1. cubic Ir3RuSr8 (Pm-3m, #221), uniaxial strain ε = -1% along [111]: HSE calculated Eg 0.00 eV
2. orthorhombic ZrMo2O8 (zirconium(IV) molybdate) (Pmn2_1, #31), +1.6% (001) biaxial strain: GGA-PBEsol calculated Eg 3.18 eV
3. rhombohedral Sn2AsSe (R-3m, #166): HISS calculated Eg 0.00 eV
4. rhombohedral Mg2SrTeO6 (R-3, #148): GGA-PBEsol calculated Eg 2.96 eV
5. trigonal Sr3Se2Te (P-3m1, #164), in the unit cell of Ba3Se2Te: HSE calculated Eg 2.70 eV
6. cubic SnAl3Pd2 (Pn-3m, #224): MS2 calculated Eg 0.00 eV
7. trigonal MgH2CdO2Cl2 (P3m1, #156): HSE calculated Eg 4.54 eV
8. tetragonal ZnHgMg2S4 (P-4m2, #115): GGA-PBEsol calculated Eg 1.58 eV
9. trigonal MoWSe3Te (P3m1, #156): HSE06+D3(BJ) calculated Eg 0.82 eV
10. rhombohedral ZnK4P2 (R-3m, #166): evGW0@r2SCAN calculated Eg 2.34 eV
11. monoclinic Sr2SbAsH2 (Pm, #6): HSE calculated Eg 0.85 eV
12. BaAl2O4 (C2): DD-RSH-CAM+SOC calculated Eg 7.82 eV; vs lab value: BaAl2O4 (P63): optical gap 6.5 eV (roughly, at 10 K, by ultraviolet excitation spectroscopy, on a powder)
13. alpha-Si3N4 (P31c): GW (G₀W₀@r2SCAN) calculated Eg 6.55 eV; vs lab value: optical gap 5.6 eV (powder, diffuse reflectance edge)
14. hexagonal PtTiSi (P6_3mc, #186): MS1 calculated Eg 0.00 eV
15. K2Li2SeTe (P4mm), -2.4% uniaxial strain along [110]: DFT-LDA calculated Eg 2.40 eV
16. 4H-Ag (P63/mmc): HISS calculated Eg 0.00 eV; vs lab value: Ag (Fm-3m): band gap 0 eV (a metal, no gap)